TiNiCuSi$_{2}$ (#119) | SevenNet-0 (machine-learned potential) | E$_{f}$ -0.52 eV/atom
Zn4STe3 (I-42m) | HSEsol+SOC | hole conductivity effective mass (directional harmonic mean) 0.241 m_0
Hf2SiO (P63/mmc) | GGA-PBEsol | lowest zone-center optical phonon frequency (negative if imaginary) 60.59 1/cm
CdZn$_{5}$Se$_{2}$Te$_{4}$ (#156) | GGA-PBEsol | E$_{f}$ -0.46 eV/atom
Sn5SiP6 (Cm) | rVV10 | compression modulus 36 GPa
Na4CuNCl2 (Immm) | r2SCAN+SOC | atomic volume 21.6 Å³/atom
InGa$_{2}$SbAs$_{4}$ (#25), at the lattice parameters of InGa$_{2}$AlAs$_{4}$ | GGA-PBEsol | lowest zone-center optical phonon frequency (negative if imaginary) -53.13 1/cm
YPd2Sn (Fm-3m), at 7.5 GPa | r²SCAN | density of states N(E) averaged over approximately E$_{F}$ ± 0.2 eV 0.465 states/eV per atom | average electron speed at the Fermi level 5.355 10⁵ m/s | directionally averaged bare plasma frequency 4.519 eV | directionally averaged resistivity–mean free path product 14.29 10⁻¹⁶ Ω m²
PtTe$_{2}$ (#205) | GGA-PBEsol | atomic volume 23.8 Å³/atom [measured: PtTe2 (P-3m1): volume 24.43 Å³/atom (diffraction)]
Zr$_{2}$Ti$_{2}$PbSb (#107) | vdW-DF-C09 | density of states N(E) averaged over approximately E$_{F}$ ± 0.2 eV 0.880 states/eV per atom
CrB-type CaSi, under uniaxial strain of -3% in the [100] direction | DFT-LDA | theoretical E$_{g}$ 0.00 eV
Sc3Rh2Pt (P4/mmm) | PET-MAD-S 1.6 (machine-learned potential) | G$_{VRH}$ 49.01 GPa | E$_{Hill}$ 130.8 GPa | C$_{11}$ 183.8 GPa | C$_{12}$ 102.5 GPa | C$_{13}$ 108.2 GPa | C$_{33}$ 176.6 GPa
NbFeCoSi (#216) | BLYP | density of states N(E) averaged over approximately E$_{F}$ ± 0.2 eV 0.338 states/eV per atom | average electron speed at the Fermi level 2.685 10⁵ m/s | spin polarization near E$_{F}$ 88.43 % | highest spin moment of any atom 1.014 μB
HfW$_{2}$NbSi$_{4}$ (#25) | DFT-LDA (remark: doubtful: it includes the strain energy of another functional's geometry) | E$_{f}$ -0.26 eV/atom
C40 CrSi2 (P6222), +3% uniaxial strain along [11-20] | HSE | cell length a 4.376 Å | c lattice constant 6.238 Å | density 5.129 g/cm³ | mean NN distance 2.431 Å | minimum first-shell distance around Si 2.421 Å | distance from silicon to the furthest atom in its first coordination sphere 2.577 Å [measured: unstrained CrSi2 (C40, P6222): density 4910 kg/m³; unstrained CrSi2 (P6222): a = 4.424, c = 6.347 Å (single crystal, XRD)]
BiGaO3 (Pmc21) | HSE | atomic volume 12.9 Å³/atom
Y$_{2}$Rh$_{4}$Ga$_{3}$BC$_{2}$ (#38) | r²SCAN (remark: doubtful: the cell and its end members may not have kept one structure) | energy relative to the composition-weighted average of YRh$_{2}$B$_{2}$C and YRh$_{2}$Ga$_{2}$C in their I4/mmm forms 50.32 meV atom⁻¹
FrRbSe$_{4}$ (#12) | HSE (remark: doubtful: it relaxed to a cell whose proportions differ from the given one's by over 8%) | atomic volume 35.9 Å³/atom
InGaP2O8 (C2) | PET-OMat-S (machine-learned potential) | lowest zone-center optical phonon frequency (negative if imaginary) 70.07 1/cm
Al (R-3m) | SG4 | theoretical E$_{g}$ 0.00 eV [measured: Al (Fm-3m): band gap 0 eV (a metal, no gap)]
ordered Mg$_{0.25}$Cd$_{0.75}$Se$_{0.25}$Te$_{0.75}$ (#25), under uniaxial strain of -2% in the [010] direction | GGA-PBEsol (remark: doubtful) | average high-frequency dielectric constant 7.791 | directionally averaged long-wavelength refractive index 2.791
HfPt$_{2}$S$_{2}$Se$_{4}$ (#12) | rVV10 | E$_{f}$ -0.73 eV/atom
Cd3ZnSeTe3 (Cm) | HSEsol | theoretical smallest direct gap 1.262 eV
V2TiSiC4 (P3m1), +2.25% uniaxial strain along [0001], other dimensions held | MACE-MPA-0 (machine-learned potential) | strain energy 4.390 meV atom⁻¹ | uniaxial normal stress (compression negative) 5.358 GPa